Calculated properties

According to HSE06 hybrid DFT, monoclinic ordered Mg$_{0.5}$Cd$_{0.5}$GeAs$_2$ (space group C2, monoclinic) (I$\bar{4}$-ordered) has a volume per atom of 25.0 Å3/atom. According to PET-OMat-S (machine-learned potential), hexagonal AlWMo$_2$Co$_{12}$ (space group P$\bar{6}$m2, hexagonal) has a volume per atom of 11.4 Å3/atom. At the MACE-MPA-0 (machine-learned potential) level, Ru3Ni2Cu (space group P3m1) shows a volume per atom of 12.8 Å3/atom. At the HSE06+D3 level, trigonal IrSeF (space group P3m1, trigonal) shows a volume per atom of 17.0 Å3/atom. At the HSE06 hybrid DFT level, monoclinic GaAlBAs$_2$P (space group P2$_1$, monoclinic) shows a volume per atom of 18.7 Å3/atom. According to DFT-LDA, tetragonal Fe$_9$Co$_2$Ni (space group P4/mmm, tetragonal) has a volume per atom of 10.6 Å3/atom. According to SevenNet-l3i5 (machine-learned potential), rhombohedral TiInCl$_6$ (space group R$\bar{3}$, rhombohedral) has a volume per atom of 25.0 Å3/atom. At the HSE06+D3 level, C14H14Cl2N2OZn (space group P-1) shows a volume per atom of 10.8 Å3/atom. Experimentally, it has a volume of 11.29 Å³/atom (293 K, diffraction). According to HSE06 hybrid DFT, Cd5MnPt6 (space group Immm) has a volume per atom of 16.8 Å3/atom. According to DFT (PBEsol), orthorhombic Zr$_2$NbFe$_2$ (space group Immm, orthorhombic) has a volume per atom of 16.5 Å3/atom. At the r2SCAN meta-GGA level, BaCu4As2 (space group R-3m) (+1.6% biaxial strain in the (0001) plane) shows a volume per atom of 18.3 Å3/atom. Experiment gives unstrained BaCu4As2 (R-3m) a volume of 18.09 Å³/atom (diffraction). According to r2SCAN meta-GGA, tetragonal Bi$_2$O$_2$Se (space group I4/mmm, tetragonal) has a volume per atom of 18.7 Å3/atom. Experiment gives it a volume of 18.49 Å³/atom (diffraction). According to PET-OMat-S (machine-learned potential), LiIBr2 (space group R-3m) has a volume per atom of 32.5 Å3/atom. At the PET-OMat-S (machine-learned potential) level, hexagonal Ti$_3$Co$_3$Ge$_2$Si (space group P$\bar{6}$2m, hexagonal) shows a volume per atom of 13.5 Å3/atom. According to PET-MAD-S 1.6 (machine-learned potential), B3 MgTe (biaxially strained by +0.5% in the (110) plane) has a volume per atom of 33.9 Å3/atom. Measurements on unstrained MgTe (P63mc) find a volume of 33.00 Å³/atom (diffraction). At the PET-OMat-S (machine-learned potential) level, ilmenite NiTiO$_3$ (space group R$\bar{3}$, rhombohedral) (R$\bar{3}$ site ordering, fraction of unlike pairs = 25%) shows a volume per atom of 10.4 Å3/atom. When NiTiO3 (R-3) is measured, the volume is 10.11 Å³/atom (diffraction).